In experiments on HgBr (I4/mmm), the volume is 30.00 Å³/atom (diffraction). With r2SCAN+D3(BJ), we obtain for HgBr [I4/mmm] a V/N of 30.4 Å^3/atom.
Calculations on LaFeC2 [Cc] with PET-OMat-S (machine-learned potential) yield a V/N of 13.7 Å^3/atom.
Calculations on Cd₃Hg₂ZnTe₆ [No. 156] (ε_biax = +1.6% in the (0001) plane) with Stillinger-Weber (force field) yield a V/N of 33.4 Å^3/atom.
Calculations on Mn₄Fe₇RhSi₄ [No. 215] with MACE-MPA-0 (machine-learned potential) yield a V/N of 11.2 Å^3/atom.
Calculations on ScAsRu2O6 [C2/m] with r2SCAN meta-GGA yield a V/N of 11.1 Å^3/atom.
With HSE06 hybrid DFT, we obtain for CaLaPt₂Si₄ [No. 38] a V/N of 19.1 Å^3/atom.
With PET-OMat-S (machine-learned potential), we obtain for Pb₃S₂Te [No. 12] (C2/m ordered phase) a V/N of 29.8 Å^3/atom.
Calculations on Ti2WC2 [P4/mbm] with DFT (PBEsol) (remark: doubtful) yield a V/N of 10.3 Å^3/atom.
Calculations on Ag₂CuIn₂ [No. 12] (ε_biax = -1.5% in the (010) plane) with r2SCAN meta-GGA yield a V/N of 18.4 Å^3/atom.
With DFT (PBEsol), we obtain for SnCd₃Se₄ [No. 69] a V/N of 23.2 Å^3/atom.
In experiments on LaFeO3 (Pnma), the volume is 12.14 Å³/atom (275 K, diffraction). With SOGGA, we obtain for LaFeO₃ [No. 167] (parallel spins) a V/N of 11.1 Å^3/atom.
Calculations on MoSiC₂ [No. 115] (P = 2.5 GPa) with DFT (PBEsol) yield a V/N of 11.5 Å^3/atom.
Calculations on YGe₂ [No. 141] (ε_biax = -2% in the (001) plane) with DFT-LDA yield a V/N of 19.9 Å^3/atom.
Calculations on FeCo₃ [No. 194] with HSE06 hybrid DFT yield a V/N of 12.3 Å^3/atom.
Calculations on Ta₃WTi₂C₆ [No. 164] (uniaxial strain ∥ [11-20]: -0.5%) with MACE-MPA-0 (machine-learned potential) yield a V/N of 10.7 Å^3/atom.
Calculations on Al₃PAsSb [No. 156] with PBEsol+D3(BJ) yield a V/N of 23.4 Å^3/atom.
Calculations on Zr2Mn3Ga [R-3m] (at 5 GPa) with optPBE-vdW yield a V/N of 14.5 Å^3/atom.
With r2SCAN+D3(BJ), we obtain for Nb2Mo3Se10 [Cm] a V/N of 20.9 Å^3/atom.
Calculations on Fe₃CoNi₈ [No. 65] (ε_biax = +0.5% in the (001) plane) with PET-OMat-S (machine-learned potential) yield a V/N of 11.1 Å^3/atom.
Experiment gives C18H10S2 (P21/c) a volume of 10.55 Å³/atom (120 K, diffraction). Calculations on C₁₈H₁₀S₂ [No. 14] with rVV10 yield a V/N of 10.3 Å^3/atom.
Calculations on In3Y4BN8 [P3m1] (at 10 GPa) with r2SCAN meta-GGA yield a V/N of 14.9 Å^3/atom.
Calculations on MgLa2SnO6 [R-3] with DFT-LDA yield a V/N of 12.4 Å^3/atom.
With HSE06 hybrid DFT, we obtain for MgPd₂Ag [No. 225] a V/N of 16.0 Å^3/atom.
With DFT (PBEsol), we obtain for CuBiO₂ [No. 11] a V/N of 15.9 Å^3/atom.